Task: estimate the PET-OMat-S (machine-learned potential) result for Ga2AlP2N in No. 119.
Answer: B_0 95 GPa

Task: estimate the DFT-PBEsol result for TaW2N3 in No. 187.
Answer: B_0 390 GPa

Q: What does DFT-PBEsol give for Cu3Au-type PdAu3?
A: The B_0 is 181 GPa.

Task: estimate the DFT-PBEsol result for HfTiN2 in No. 123.
Answer: B_0 291 GPa

Q: What does DFT (LDA) give for Nowotny–Juza LiZnN?
A: The B_0 is 140 GPa.

Task: estimate the PET-OMat-S (machine-learned potential) result for WAlN2 in No. 156.
Answer: B_0 235 GPa

Q: What does PET-OMAD-S (machine-learned potential) give for cubic SrF2 in No. 225 (at 12 gigapascals)?
A: The B_0 is 127 GPa.
In experiments on SrF2 (Fm-3m) at ambient pressure, the bulk modulus is 74 GPa.

Q: What does DFT-PBEsol give for Heusler YCu2In in Fm-3m?
A: The B_0 is 97 GPa.

Q: What does DFT (LDA) give for NaCl-type CaSe (at 4 gigapascals)?
A: The B_0 is 73 GPa.
When CaSe (rock-salt, Fm-3m) at ambient pressure is measured, the bulk modulus is 49 GPa.

Q: What does SevenNet-0 (machine-learned potential) give for ZrV3 in No. 225?
A: The B_0 is 135 GPa.

Task: estimate the PET-OMat-S+D3(BJ) (machine-learned potential) result for ScInN2 in No. 166.
Answer: B_0 188 GPa

Task: estimate the PET-OMAD-S (machine-learned potential) result for Ta3Nb in No. 225.
Answer: B_0 169 GPa

Task: estimate the DFT-PBEsol result for Mg2Cd in No. 63.
Answer: B_0 46 GPa

Q: What does DFT-PBEsol give for Ti2NbCN2 in No. 107?
A: The B_0 is 298 GPa.

Task: estimate the DFT-PBEsol result for zinc blende SiC (+3% uniaxial strain parallel to [111]).
Answer: B_0 201 GPa
When unstrained SiC (zinc blende (3C, beta), F-43m) is measured, the bulk modulus is 225 GPa (quoted earlier experiment).

Task: estimate the PET-OMat-S (machine-learned potential) result for Ta3NbC2 in No. 156.
Answer: B_0 226 GPa